Calculated properties

Crystal; Symmetry; Case; Theory; Remark; Formation energy [eV per atom]; experiment
PdNbSi; Pnma, no. 62; -; rMS-RPBEl; doubtful: it includes the strain energy of another functional's geometry; -0.74; -
Ta5Ru3; P4/mmm; -; r2SCAN+SOC; doubtful: it includes the strain energy of another functional's geometry; -0.33; -
ordered VNi5As0.5P0.5; I4/mmm, no. 139; -; HSE06; doubtful: it includes the strain energy of another functional's geometry; -0.28; -
NiPt2CoFe4; P4mm, no. 99; -; MACE-MPA-0 (machine-learned potential); -; -0.10; -
ordered ScGa2Al0.5In0.5O6; C2, no. 5; -; PBEsol; -; -2.44; -
RhTlFr2F6; Fm-3m, no. 225; -; PBEsol; -; -2.12; -
AlIrRuTi; F-43m, no. 216; -; r2SCAN+SOC; -; -1.08; -
Al2W3NbN6; R3, no. 146; -; LDA; doubtful: it includes the strain energy of another functional's geometry; -1.06; -
TiLaGe; P4/nmm, no. 129; -; HSE06; doubtful: it includes the strain energy of another functional's geometry; -0.72; -
Pd3Ta; P2_1/m, no. 11; -; r2SCAN; -; -0.48; Pd3Ta (I4/mmm): formation enthalpy = -144.4 kJ/mol (direct synthesis calorimetry at 1473 K)
Sc6Au5Ga; Cmmm; -; PBEsol; -; -0.80; -
Pt3CuAu2La2; Cm, no. 8; -; PBEsol; -; -0.65; -
K2TlVSe4; I-42m; -; revTPSS; doubtful: it includes the strain energy of another functional's geometry; -0.88; -
InAt3; C2/m; sheet, 1 layer; MS-B86bl; doubtful: it includes the strain energy of another functional's geometry; -0.67; -
ordered V3Mo0.5W0.5Mn4; Fmmm, no. 69; -; r2SCAN; -; -0.04; -
Hf3Pt2Se10; C2/m; -; r2SCAN+D3(BJ); -; -1.08; -